First-principles data

When Ge2SiN4 (Cc, no. 9) ((010)-plane biaxial strain: -4.5%, cell clamped out of plane) is calculated with DFT (PBEsol) (remark: doubtful), the electron effective mass m* is 0.57 mₑ.
We ran DFT (r2SCAN) on Sn2CGe (P-4m2, no. 115) and found that its formation energy is 0.61 eV/atom.
We ran MACE-MPA-0 (machine-learned potential) on WTi3Si4 (Pm, no. 6) (remark: without LO-TO splitting) and found that its maximum zone-center phonon frequency (no LO-TO splitting) is 425 1/cm.
When Sr3AlNbO7 (I4mm, no. 107) is calculated with PBE+rVV10L (remark: doubtful: it includes the strain energy of another functional's geometry), the formation energy is -2.94 eV/atom.
When Pb3HgTe4 (R-3m, no. 166) is calculated with PET-OMat-S (machine-learned potential), the formation energy is -0.29 eV/atom.
When nickel oxide (NiO) (R-3m, no. 166) (under +1.8% shear between [11-20] and [1-100]) is calculated with DFT (PBE), the ⟨d_NN⟩ is 2.085 Å, the distance from nickel to the closest atom in its first coordination shell is 2.085 Å and the distance from Ni to its farthest first-shell neighbor is 2.107 Å.
When Li2Ag3 (I4/mmm, no. 139) ((001) in-plane biaxial strain of +1.6%) is calculated with MACE-MPA-0 (machine-learned potential), the atomic volume is 16.8 Å3/atom.
We ran DFT (r2SCAN) on nickel orthotellurate (Ni3TeO6) (R3, no. 146) and found that its electron effective mass m* is 0.39 mₑ.
When TiCo6Al6 (P6/mmm) is calculated with SevenNet-l3i5 (machine-learned potential), the Voigt–Reuss–Hill shear modulus is 70.92 GPa, the Young's modulus (Voigt–Reuss–Hill average) is 186.1 GPa, the elastic stiffness c11 is 264.6 GPa, the elastic stiffness c12 is 130.8 GPa, the elastic stiffness c13 is 90.21 GPa and the elastic stiffness c33 is 330.8 GPa.
When AgCu2Sb (F-43m) (at 6 GPa) is calculated with DFT (r2SCAN) (remark: without LO-TO splitting), the maximum zone-center phonon frequency (no LO-TO splitting) is 140 1/cm.
We ran DFT (PBEsol) on Hf2Ti2NbN5 (Cm, no. 8) (+2% uniaxial deformation along [001]) and found that its distance from N to its farthest first-shell neighbor is 2.328 Å and its mean transverse strain ε_trans is -0.413 %.
We ran DFT (r2SCAN) on HfTi3Si4 (P21/m) (P21/m order with 40% unlike pairs) and found that its mean density of states in a window of roughly ±0.4 eV centred on E_F is 0.350 states/eV per atom and its relative energy vs. the P21/m ordering with 30% heteroatomic pairs is -1.389 meV/atom.
We ran rev-vdW-DF2 on CdAl2SnO6 (P-3m1) and found that its atomic volume is 11.8 Å3/atom.
Measurements on Pb2FeTaO6 (alloy, R3m) find an ordered moment of 3.08 μB (for Fe, 10 K, neutron powder diffraction). We ran hybrid DFT (HSE06) on Pb2FeTaO6 (P4/mmm) (remark: not the ground state) and found that its maximum site-projected spin moment is 4.262 μ_B.
We ran DFT (PBEsol) on MnCoPd3Cu3 (P-4m2, no. 115) and found that its total magnetic moment per atom is 0.82 Bohr magnetons per atom.
We ran MACE-MPA-0 (machine-learned potential) on Ga7N3As3P (R3m, no. 160) and found that its formation energy is -0.16 eV/atom.
We ran PBE0@PBE on LiSbS2 (R-3m, no. 166) and found that its computed energy band gap is 1.99 eV.
We ran DFT (PBE) on a two-dimensional (2D) nanosheet of ordered Hf0.5Ti0.5SeTe and found that its WF is 4.98 eV.
We ran DFT (r2SCAN) on Na2TaNbO6 (Fm-3m) (-1% uniaxial strain along [110]) and found that its strain energy E_s is 1.016 meV/atom and its uniaxial stress (+ tensile, − compressive) is -2.487 GPa.
When ordered Si0.5Ge0.5 (P6_3/mmc, no. 194) is calculated with DFT (PBE), the density is 4.559 g cm⁻³, the ⟨d_NN⟩ is 2.641 Å, the a-axis lattice constant is 3.825 Å, the lattice constant c is 5.789 Å and the d_min(Si–any atom) is 2.641 Å.
When Cu2ClBr (P3m1) (-0.8% biaxial strain in the (0001) plane) is calculated with DFT (PBE), the hole eff. mass (directional harmonic avg.) is 0.686 mₑ, the strain energy E_s is 0.665 meV/atom and the mean biaxial stress (tension positive) is -0.516 GPa.
We ran SCAN on ordered Ga0.5Al1.5S3 (R3, no. 146) (remark: doubtful: it includes the strain energy of another functional's geometry) and found that its formation energy is -1.10 eV/atom.
We ran DFT (PBE) on cubic perovskite strontium titanate (+1.6% uniaxial deformation along [111]) and found that its strain energy E_s is 2.510 meV/atom and its uniaxial stress (+ tensile, − compressive) is 4.251 GPa.
When CaCdCoAs2 (I-4m2, no. 119) is calculated with DFT (PBE), the formation energy is -0.27 eV/atom.